Within PBE+D3(BJ), a neutral vacant Se site (Va_Se) (site 2 of 3) in trigonal NbWSe₃Te (P3m1) (24-atom cell, μi = μi(pure element)) is found to have an energy of formation of 2.7 eV.

As replacing Se (As_Se) (site 1 of 3) in trigonal In₂Ga₂Se₃Te (P3m1) (1/12 substitution) was studied in PBE+D3(BJ), where its cell parameter a equals 4.002 Å, its length of lattice vector c equals 16.02 Å, its ⟨d⟩ from the doped site to its 3 NNs equals 2.593 Å and its relative variation of the volume per atom equals -0.880 %.

Se substituting for P (site 3 of 5) in In5GaP5Sb (P3m1) (5% Se) was studied in DFT (PBE), where its cell parameter a equals 4.263 Å, its length of lattice vector c equals 20.89 Å, its ⟨d⟩ from the doped site to its 4 NNs equals 2.767 Å and its relative variation of the volume per atom equals 1.287 %.

a trigonal Si₂CGe(112̄0) slab (P3m1) (slab thickness = 5.2 Å) was studied in DFT (r2SCAN), where its vacuum work function equals 5.2 eV.

Within DFT (r2SCAN), hexagonal Pt₂Si₃ (P6₃/mmc) is found to have an E_f of -0.5 eV per atom.

A neutral Mo-on-Se antisite in MoSeTe (P-6m2) (24-atom cell, from the pure elements) was studied in DFT-LDA (remark: doubtful: it includes the strain energy of another functional's geometry), where its energy of formation equals 5.5 eV.

monoclinic Pb₄Si₄C₅Ge₃ (Pm) was studied in DFT (r2SCAN), where its crystallographic density Dx equals 6.894 g/cc, its average nearest-neighbor distance equals 2.097 Å, its cell parameter a equals 6.703 Å, its cell parameter along the b axis equals 3.497 Å, its length of lattice vector c equals 12.53 Å and its angle between the a and c axes of the conventional cell equals 90.97 °.

Within rVV10, rhombohedral SnSb₂Te₄ (R3̄m) is found to have a cell parameter a of 4.440 Å, a length of lattice vector c of 41.89 Å, a crystallographic density Dx of 6.079 g/cc, an average nearest-neighbor distance of 3.125 Å and a mean interlayer distance of 13.96 Å. Experiment gives it a = 4.298, c = 41.43 Å (powder, synchrotron X-ray diffraction) and a density of 6.493 g/cm³ (trigonal, calculated from lattice parameters).

Within optB88-vdW, the (010) surface of MnP-type PdGe (Pnma) (5.3 Å film) is found to have a density of states N(E) averaged over approximately EF ± 0.4 eV of 0.432 states/eV per atom.

Within DFT (r2SCAN), a neutral vacant C site (Va_C) in trigonal Na₂PdC₂ (P3̄m1) (30-site supercell) is found to have a mean outward NN displacement Δr around the defect of -0.769 Å and a maximum host-atom displacement of 0.840 Å.

a trigonal InGaAlAs₃(112̄0) slab (P3m1) (slab thickness = 6.2 Å) was studied in DFT (PBE), where its average nearest-neighbor distance equals 2.504 Å, its height difference between the highest and lowest nuclei in the film equals 4.921 Å and its minimum interatomic distance equals 2.453 Å.

Bi substituting for Ti in TiSnS4 (P2/m) (1 in 4) was studied in PBE+D3(BJ), where its substitution energy E_sub equals 3.5 eV.

tetragonal Zr₄CoAu (I422) was studied in MACE-MPA-0 (machine-learned potential) (remark: without LO-TO splitting), where its ω_max(Γ) equals 208 cm^-1.

Within DFT-LDA, neutral Sn on the Ge site (Sn_Ge) in trigonal GeSiCSn (P3m1) (36-atom cell, μi = μi(pure element)) is found to have an energy of formation of 1.0 eV.

Within HSE06@PBE, an orthorhombic CdHgZnTe₃(100) slab (Imm2) (slab thickness = 6.7 Å) is found to have a calculated band gap of 1.9 eV.

Within DFT (PBE), a trigonal HfWC(112̄0) slab (P3m1) (slab thickness = 4.6 Å) is found to have a vacuum work function of 3.5 eV.

Within HSE06@PBE, orthorhombic Ba₂PbAs₂ (Cmc2₁) is found to have a calculated band gap of 0.5 eV.

A thin (110)-oriented layer of CoFe (~12 Å thick, outermost Fe replaced by Ru) was studied in DFT (PBEsol), where its magnetic moment per atom equals 2.0 μ_B/atom.

Within DFT (PBEsol), trigonal PbGeCSi (P3m1) is found to have a density of states N(E) averaged over approximately EF ± 0.2 eV of 0.131 states/eV per atom.

Within BLYP+D3(BJ), In3GaAs4 (R3m) is found to have a calculated gap between the highest occupied and lowest unoccupied levels of 0.000 eV.

Within HSE06@PBE, the (11-20) surface of CuPt-ordered Ga2PAs (R3m) (8.0 Å film) is found to have a valence band maximum below the vacuum level of 5.5 eV.

Within DFT (PBE), a sheet of 1T-PtSe2 (P-3m1) (3 layers) (remark: doubtful) is found to have a density of states N(E) averaged over approximately EF ± 0.2 eV of 0.178 states/eV per atom.

Within optB88-vdW, a 3C-silicon carbide(110) slab (F4̄3m) (d_slab = 9.3 Å, hydrogen termination) is found to have a calculated band gap of 2.3 eV. As measured, bulk SiC (3C, F-43m) has a band gap of 2.36 eV (300 K).

Within DFT (PBEsol), a rhombohedral PbSnSe₂(112̄0) slab (R3̄m) (slab thickness = 8.5 Å) is found to have an electron affinity χ of 3.8 eV.

Pd2Si (P-62m) was studied in DFT (r2SCAN) (remark: doubtful: it includes the strain energy of another functional's geometry), where its E_f equals -0.7 eV per atom. Measurements on it find a formation enthalpy of -240 kJ/mol (298 K).

Within DFT-LDA, a 2D form of monoclinic CrPSe₄ (C2/m) (thickness of 2 layers) is found to have a max. atomic spin moment ms of 2.613 Bohr magnetons.

Within HSE06@PBE, a 2D form of rhombohedral InGaSeTe (R3m) (layer count 1) (remark: doubtful) is found to have an electron affinity χ of 3.4 eV.

Within PBEsol+D3(BJ), Ge3N4 (I-43d) is found to have a calculated largest Eg near the Fermi energy of 1.488 eV and a calculated gap between the highest occupied and lowest unoccupied levels of 1.488 eV.

The (001) surface of Ti2Pd3 (Cmcm) (6.8 Å film) was studied in EAM (force field) (remark: doubtful: the cell's symmetry or starting geometry may have kept it from a lower structure), where its surface energy equals 1.5 J/m^2.

a hexagonal Ba₂ScCAs(112̄0) slab (P6̄m2) (slab thickness = 4.2 Å) was studied in AM05 (remark: doubtful: it includes the strain energy of another functional's geometry), where its surface energy equals 0.5 J/m^2.

Within DFT (PBE), orthorhombic Li₂TaNbO₆ (Amm2) is found to have a compression modulus of 69 GPa.

Within DFT (PBEsol), trigonal TiNi₂Al₃ (P3̄m1) is found to have a calculated band gap of 0.0 eV.